Computed values

DFT-r2SCAN gives Ta4GaSiB4 (P2/c) a calculated band-gap energy of 0.00 eV. DFT-HSE06 gives Hg10GeTcSe4S8 (P1) a calculated band-gap energy of 0.94 eV. DFT-HSE06 gives Ag2CdSnS4 (I-4) a calculated band-gap energy of 1.47 eV. DFT-HSE06 gives La3WO6Cl3 (P6_3/m) a calculated band-gap energy of 4.54 eV. In experiments on it, the optical gap is 3.84 eV (powder, diffuse reflectance). DFT-HSE06 predicts that HfTi3O8 (Cm) has a calculated band-gap energy of 4.46 eV. r2SCAN+rVV10 predicts that Rb3LiHf11Te24 (P-1) has a calculated band-gap energy of 0.25 eV. an optimally tuned hybrid with spin-orbit coupling gives CaPbCdF6 (P3m1) a calculated band-gap energy of 6.69 eV. DFT-HSE06 predicts that LiMnN (P4/mmm) has a calculated band-gap energy of 0.00 eV. DD-r2SCANH predicts that LiAlC (Pnma) has a calculated band-gap energy of 2.04 eV. DFT-r2SCAN predicts that NaTaS2 (P63/mmc) has a calculated band-gap energy of 0.78 eV. an optimally tuned hybrid with spin-orbit coupling predicts that ilmenite-type CdSnO3 has a calculated band-gap energy of 3.37 eV. As measured, it has a band gap of 3.07 eV (ilmenite). r2SCAN+rVV10 predicts that Cs3CuWSeS4 (P2_1/m) has a calculated band-gap energy of 0.83 eV.